DFT results

As measured, Gd3Ga5O12 (Ia-3d) has a shear modulus of 88.3 GPa (garnet, 298 K, Hill average of single-crystal stiffnesses), a Young's modulus of 226.2 GPa (garnet, 298 K, Hill average of single-crystal stiffnesses), a Poisson's ratio of 0.282 (garnet, single crystal, 293 K, Hill average of single-crystal constants, adiabatic, ultrasonic pulse), a C11 of 287.03 GPa (garnet, single crystal, 293 K) and a C12 of 114.9 GPa (garnet, single crystal, 293 K). Calculations on cubic Gd3Ga5O12 (gadolinium gallium oxide) (space group Ia-3d, no. 230) with RPBE yield an orientation-averaged shear modulus G of 72.6 GPa, an orientation-averaged Young's modulus of 185 GPa, a polycrystalline Poisson's ratio ν of 0.275, a c11 of 226 GPa, a c12 of 93.3 GPa and a c13 of 93.3 GPa. As measured, CsAuI3 (I4/mmm) has a band gap of 1.31 eV. Calculations on tetragonal CsAuI3 perovskite (space group I4/mmm, no. 139) (structure from r2SCAN with the rVV10 vdW correction) with r2SCAN with its own U and V yield a calculated band gap of 0.3 eV. When HoPt2 (Fd-3m) is measured, a = 7.591 Å (powder X-ray diffraction). With HSE06+D3, we obtain for C15 HoPt2 a unit-cell parameter a of 7.495 Å. As measured, MnO (Fm-3m) has a zone-centre TO phonon of 262 cm⁻¹ (main resonance of two-oscillator fit, IR reflectivity oscillator fit). Calculations on manganosite (MnO) with LDA (remark: the mean of the levels into which its lower symmetry splits it; negative for an imaginary frequency, though too near zero to be told from a real one) yield a zone-center transverse-optic mode frequency ωTO of -16.3 cm⁻¹. Measurements on MgI2 (P-3m1) find a formation enthalpy of -86 kcal/mol (298 K). With r2SCAN, we obtain for CdI2-type MgI2 (space group P-3m1) an E_form of -1.2 eV/atom. Calculations on barite-type PbSO4 with optB86b-vdW yield an atomic volume of 13 A^3/atom. With PBE, we obtain for siderite (FeCO3) (space group R-3c, no. 167) (remark: in its own antiferromagnetic order) a net spin moment of 0.0 Bohr magnetons per atom. Experimentally, Li2In2SiSe6 (Cc) has a volume of 25.07 Å³/atom (296 K, diffraction). Calculations on Li2In2SiSe6 (space group Cc) with MS2 yield an atomic volume of 26 A^3/atom.